* BaMg2Sb2 [I4/mmm]: DFT (r2SCAN) ΔH<sub>f</sub> -0.9 eV/atom
* NiMnCl4 [Imma]: DFT-PBE site magnetic moment (max.) 4.36 μ_B, spontaneous magnetization 0.26 T
* monoclinic C2 Hg1 N2 Pt1 [#4]: r2SCAN+rVV10 theoretical band gap 1.7 eV
* cubic Cr3 Li2 O8 Ru1 [#212]: r2SCAN+U (remark: the magnetic order is undecided) site magnetic moment (max.) 2.40 μ_B, spontaneous magnetization 0.49 T, magnetic energy difference ΔE = E<sub>other</sub> − E<sub>FM</sub> (lowest-energy other order) -62 meV per magnetic atom
* VO [P63/mmc]: r2SCAN+U+rVV10 theoretical density 5.63 g/cm^3, decomposition energy ΔE<sub>d</sub> (compound minus competing phases) 34 meV/atom [measured: VO (rock-salt, Fm-3m): density 5.758 g/cm³ (287 K)]
* elpasolite Rb<sub>2</sub>KHoF<sub>6</sub> [#225]: DFT (r2SCAN) theoretical density 4.05 g/cm^3, decomposition energy ΔE<sub>d</sub> (compound minus competing phases) 29 meV/atom
* orthorhombic Cu1 S3 Tl1 Zr1 [#63]: DFT (r2SCAN) mean atomic volume 22 Å³/atom
* rhombohedral K1 Rh1 Te2 [#166]: hybrid DFT (HSE06) theoretical band gap 1.0 eV
* TlB3O5 [C2/c]: r2SCAN+rVV10 mean atomic volume 11 Å³/atom [measured: TlB3O5 (P212121): volume 12.18 Å³/atom (diffraction)]
* orthorhombic ordered W<sub>0.5</sub>Mo<sub>0.5</sub>O<sub>3</sub> [#26], compare: mixture: DFT (LDA) DFT-LDA atomic volume 11.98 Å³/atom, LDA-calculated formation enthalpy ΔH<sub>f</sub> at 0 K -2.274 eV/atom
* trigonal Au8 Y1 [#162]: DFT (r2SCAN) ΔH<sub>f</sub> -0.3 eV/atom
* triclinic Ba5 F10 H2 S3 [#1], start: HSE06: GW (G₀W₀@HSE06) theoretical band gap 4.4 eV
* monoclinic Li2 O2 Zn1 [#8]: a learned potential, harmonic, on a structure that the potential relaxed and DFT didn't lowest Γ-point optical phonon frequency from a machine-learned potential (negative if imaginary) 128 cm-1, highest Γ-point phonon frequency without LO-TO splitting (machine-learning potential) 656 cm-1, lowest phonon frequency at cell-doubling wavevectors from a machine-learning potential (negative if imaginary) 74 cm-1, MLIP minimum phonon frequency ω<sub>min</sub> (negative if imaginary, otherwise 0) 0 cm-1, highest phonon frequency from a machine-learned interatomic potential 744 cm-1, average phonon frequency from a machine-learning interatomic potential 391 cm-1
* triclinic Cs3 Ni1 O6 [#2]: r2SCAN+U mean atomic volume 23 Å³/atom
* MnInAs [P4/nmm]: DFT (r2SCAN) site magnetic moment (max.) 3.83 μ_B, spontaneous magnetization 0.00 T, Fermi-level spin polarization magnitude 0.0 %, magnetic energy difference ΔE = E<sub>other</sub> − E<sub>FM</sub> (lowest-energy other order) -304 meV per magnetic atom
* cubic In1 N1 Th3 [#221]: DFT (r2SCAN) ΔH<sub>f</sub> -0.8 eV/atom
* tetragonal Fe2 Hf1 Sb2 Ta1 [#122]: DFT-PBE net magnetic moment μ 0.2 μB/atom
* triclinic Mn1 O4 Sb1 [#2]: hybrid DFT (HSE06) theoretical minimum direct energy gap 2.83 eV
* YZrO2N [P63cm]: DD-r2SCANH with spin-orbit coupling theoretical band gap 3.8 eV
* spinel Ni<sub>3</sub>O<sub>4</sub>: DFT-PBE ΔH<sub>f</sub> -0.8 eV/atom
* orthorhombic Ni1 Si1 Zr1 [#62]: DFT (r2SCAN) mean atomic volume 15 Å³/atom
* RbBiO2 [R-3m]: r2SCAN+rVV10 net magnetic moment μ 0.0 μB/atom
* hexagonal B1 C1 Li1 [#194]: hybrid DFT (HSE06) net magnetic moment μ 0.0 μB/atom
* rhombohedral B2 Ce2 Ir5 [#166]: DFT (r2SCAN) (remark: the magnetic order is undecided) site magnetic moment (max.) 0.58 μ_B, spontaneous magnetization 0.07 T, Fermi-level spin polarization magnitude 8 %, magnetic energy difference ΔE = E<sub>other</sub> − E<sub>FM</sub> (lowest-energy other order) 3 meV per magnetic atom